KNd₂CuS₄ [Cmcm]
functional: HSE06
volume: 24.8 Å³/atom
experimental value: volume = 24.27 Å³/atom (diffraction)

Y₃CuO(011) surface [Cmcm]
functional: r²SCAN
surface energy: 1.20 J/m2

KGd₂AgS₄ [Cmcm]
functional: r²SCAN
formation energy: -1.83 eV/atom

bismuth disulfide [C2/m]
functional: HSE06+D3
volume: 22.5 Å³/atom